Computed values

Compound  Space group  System  Method  Remark  Result  observed
Sb impurity in Cu at 230 °C  -  -  PBEsol barriers and modes in the five-frequency model  -  log₁₀ D_solute (cm²/s) -19.24  -
ZnMoO4·H2O  Fddd  -  DD-r²SCANH with spin-orbit coupling  -  calculated VBM–CBM gap 7.80 eV  -
BCLuRe2  Cmcm, No. 63  compare: mixture  PBEsol against the same mixture  -  formation energy with respect to competing phases (PBEsol) 18 meV atom⁻¹  -
NiAs-type nickel polonide  -  -  r²SCAN+rVV10  -  V/N 19.9 A^3/atom  -
InSI (indium sulfide iodide)  P21/c, No. 14  -  r²SCAN+rVV10  -  calculated density 4.74 g cm⁻³; signed distance to the hull of all other phases (positive above) 25 meV atom⁻¹; cohesive energy per atom 3.07 eV atom⁻¹  InSI (tetragonal): density 4.11 g/cm³ (experimental density, not X-ray)
CuLa  Pm-3m, No. 221  -  r²SCAN  -  V/N 24.3 A^3/atom  -
S7Sb2Zr2  C2/m, No. 12  -  r²SCAN+rVV10  -  magnetic moment per atom 0.00 μ_B/atom  -
Ge grown at 840 °C and doped with Ga to 10^20.28 cm⁻³  -  -  Ours   (r²SCAN)  -  log₁₀ of the valence-band hole concentration in cm⁻³ 20.28; acceptor energy level 0.00847 eV; log10 of the solubility limit in cm⁻³ 20.91; supersaturation expressed as a chemical potential difference -0.525 eV  -
GaK3O8V2  P-3m1, No. 164  -  HSE06  -  calculated direct band gap 4.97 eV  -
Cl6Li2Pd  P-1, No. 2  -  HSE06+D3  -  E_form -1.19 eV atom⁻¹  -
(001) La5PRh4 surface  Immm, No. 71  -  PET-MAD (on structures that it relaxed, not DFT)  -  dissociative adsorption barrier of gas-phase N2 (MLIP, on MLIP-relaxed structures) 0.36 eV; dissociation barrier of adsorbed N2 (MLIP, on MLIP-relaxed structures) 1.16 eV  -
4H-SiC, doped with 10^20.2 cm⁻³ Al, grown at 1600 °C with anion share 0.7  -  -  Ours   (r²SCAN)  -  log₁₀ of the valence-band hole concentration in cm⁻³ 19.77; log10 of the compensating charge concentration in cm⁻³ 16.1; supersaturation expressed as a chemical potential difference 0.158 eV  -
SrLu2O4 (strontium lutetium oxide)  Pnma, No. 62  ion: Sb3+  r²SCAN with spin-orbit coupling, ΔSCF scaled to measurement  -  Sb³⁺ ¹S_0 → ³P_1 absorption energy 3.68 eV; Sb(III) photoluminescence (PL) energy 2.27 eV  -
ZrIr4Pt2Al3  P4/mmm  (115) surface  r²SCAN  -  vacuum work function 5.05 eV  -
Ba3Se4I2  C2/c  -  r²SCAN+rVV10  -  V/N 35.9 A^3/atom  -
LuO6Sr2Ta  C2/m, No. 12  -  r²SCAN  -  ε∞ 4.12; lowest optical phonon frequency ω_opt(Γ) 75 1/cm; ω_max(Γ) with LO–TO splitting 822 1/cm  -
Pd4In  I4/m  -  r²SCAN  -  calculated density 11.40 g cm⁻³; signed distance to the hull of all other phases (positive above) -7 meV atom⁻¹; cohesive energy per atom 4.17 eV atom⁻¹; N(EF) 0.40 per eV per atom  -
AlIn3Sb4  -  -  PBEsol  -  energy relative to the constituent binaries 4.7 meV atom⁻¹  -
KCu2O4  Cmmm  -  r²SCAN  -  V/N 15.3 A^3/atom  -
InBr  Fm-3m  -  r²SCAN  -  calculated density 4.44 g cm⁻³; signed distance to the hull of all other phases (positive above) 55 meV atom⁻¹; cohesive energy per atom 2.58 eV atom⁻¹  InBr (orthorhombic, Cmcm): density 4.96 g/cm³
1.15 µm layer of doped (1 × 10¹⁵/cm³) GeSi  -  -  VASP (mBJ)  an upper limit  log10 of the tunneling current density at breakdown -20 A/cm²  -
AgO8SbV2  C2/m, No. 12  point defect N(O)  r²SCAN  -  defect emission linewidth (FWHM) at T = 300 K 0.45 eV; Huang–Rhys parameter S of the defect center 6.2  -
ScAlO3  R-3  -  r²SCAN+rVV10  -  V/N 10.0 A^3/atom  ScAlO3 (Pnma): volume 9.30 Å³/atom (293 K, diffraction)
BiF8Tl  P-1, No. 2  -  r²SCAN+rVV10, averaged at 300 K  -  average hole effective mass 10.05 mₑ  -
H6Li2Pd  Fm-3m, No. 225  -  r²SCAN+rVV10  -  calculated VBM–CBM gap 2.41 eV  -
crystal of WS2 with tantalum doping of 10^17.1 per cm³, thermally annealed at 425 °C following 600 °C growth at anion share 0.3 under hydrogen at 10^−3.5 bar  -  -  VASP (PBEsol with hybrid band edges)  hydrogen from H2 or its compound with the anion, whichever gives it the lower chemical potential; an upper limit  log10 of the compensating charge concentration in cm⁻³ 12  -
AlGaO3  R3c, No. 161  -  r²SCAN's harmonic phonons, and in part a learned potential's expansion of a structure that it relaxed and DFT didn't  -  zero-point renormalization of the band gap (r2SCAN phonons) -640 meV; ΔEg(300 K) vs. the clamped-nuclei gap (r²SCAN phonons) -747 meV; dE_g/dT near 300 K (r2SCAN phonons) -0.775 meV/K  -
HoPt2Si2  P4/nmm  -  r²SCAN  -  V/N 17.0 A^3/atom  -
Y2O2(SO4) (yttrium oxysulfate)  I-42m, No. 121  -  r²SCAN  -  V/N 12.7 A^3/atom  -
ScRuGe  P-62m  (11-21) surface  PET-MAD (on structures that it relaxed, not DFT)  -  dissociative adsorption barrier of gas-phase N2 (MLIP, on MLIP-relaxed structures) 0.51 eV; dissociation barrier of adsorbed N2 (MLIP, on MLIP-relaxed structures) 1.50 eV  -
Si: the Si(001) surface with 3 O added, structure 39a606  -  -  Ours   (PBEsol)  -  energy relative to the starting structure 0.47 eV  -
Ho2LuNi2  C2/m  species: H2  r²SCAN  -  energy released on H2 uptake 2.33 eV per molecule; first-step H2 uptake by mass 0.16 %  -